Computed values

According to r²SCAN+rVV10, CsSc18Te21 (space group P-62m) has an average surface energy of the equilibrium crystal shape of 0.37 J m⁻², a fractional area of the dominant set of symmetry-equivalent faces on the Wulff polyhedron of 64 %, a flatness of the equilibrium crystal habit of 3.28, an elongation of the equilibrium crystal shape of 1, a sphericity of the Wulff shape of 0.71 and a formation energy of a 5 nm nanoparticle of -1.279 eV per atom.

According to r²SCAN+rVV10, Er2RhSi3 (space group Fmmm) has a ΔHf of -1.0 eV per atom.

According to r²SCAN+U, nickelous oxide (space group I4/m) has an atomic volume of 13 Å^3/atom. Measurements on NiO (Fm-3m) find a volume of 9.12 Å³/atom (diffraction).

At the r²SCAN+rVV10 level, PbGaF7 (space group C2/m) shows a m*_DOS,e of 0.60 m0, a DOS effective mass md* for holes of 10.80 m0, a minimum CB to CB+1 separation ΔE_min around the CBM of 1.89 eV, an electron effective mass in the lightest direction of 0.53 m0, a largest principal value of the conduction-band effective mass tensor of 0.74 m0 and an energy separation between the CBM and the opposite-spin conduction band edge of 0.00 eV.

According to r²SCAN+rVV10, PbSn(PO4)2 (space group P2_1/c) has a shear modulus of 43 GPa and a Young's modulus E of 107 GPa.

According to r2SCAN, La4Os12Ir3As49 (space group R-3) has a decomposition energy (negative if stable) of 29 meV per atom.

At the HSE06 level, Na2Ca3(O2)4 (space group C2/c) shows a ΔHf of -1.7 eV per atom.

According to HSE06, as a correction to r²SCAN+rVV10, the (1 1 0) Cs2MgGeTe4 surface (space group I-42m) has an ionization energy (HSE06) of 3.40 eV and a HSE06 electron affinity of the most stable surface of 1.88 eV.

According to r²SCAN+rVV10, lithium gallium ditelluride (space group P4_12_12) has an atomic volume of 31 Å^3/atom.

At the r²SCAN+rVV10 level, the (110) surface of HgCd2Te2Se (space group Cmc21) shows a surface energy of 0.3 J m⁻².

According to r²SCAN+rVV10, Li5RhPd4In6 (space group F-43m) has an atomic volume of 16 Å^3/atom.

According to r2SCAN, Yb4Ta6C9 (space group P2/m) has a volumetric mass density of 12.68 g/cm3, a decomposition energy (negative if stable) of 75 meV per atom, a cohesive energy (E_coh) of 7.06 eV per atom and a total DOS at the Fermi energy of 0.64 per eV per atom.

According to HSE06+D3, Ge2As2S6ClF (space group P3) has a net magnetic moment μ of 0.0 μB per atom.

At the the study of a defect (r²SCAN, against HSE06's band edges) level, B on Si's site in Ca12Ga8Al3Si12AsN36 (space group P1) shows a dopant formation energy ΔEf at EF = E_VBM + Eg/2 of 0.34 eV.

According to r2SCAN, Li2MgTi3O8 (space group P213) has an atomic volume of 10 Å^3/atom.

At the r2SCAN level, Sr5GdYAl(BO3)6 (space group P1) shows a volumetric mass density of 4.57 g/cm3, a decomposition energy (negative if stable) of 63 meV per atom and a cohesive energy (E_coh) of 6.50 eV per atom.

At the r²SCAN+rVV10 level, the (1 1 1) SbC2N2F5 surface (space group Cmcm) shows an ionization potential (IP) of 10.1 eV.

According to PBEsol, TiVAl2 (space group I4/mmm) has a bulk modulus K of 136 GPa.

At the r2SCAN level, BaPt4Cu (space group P-6m2) shows a net magnetic moment μ of 0.0 μB per atom.

According to r²SCAN+rVV10, YbAl2Se4 (space group Cccm) has a bulk modulus K of 42 GPa.

At the r²SCAN+rVV10 level, Be2SnGeP4 (space group P222_1) shows a ΔHf of -0.3 eV per atom.

At the HSE06+D3 level, MgCd2ZnGe4N8 (space group P1) shows a calculated VBM–CBM gap of 3.1 eV.

At the r2SCAN level, V6Cr3H (space group P1) (spin-restricted) shows a volumetric mass density of 6.66 g/cm3, a cohesive energy (E_coh) of 4.05 eV per atom and a total DOS at the Fermi energy of 0.896 per eV per atom.

At the PBEsol level, Sc7In3S12 (space group P-1) shows an atomic volume of 21 Å^3/atom.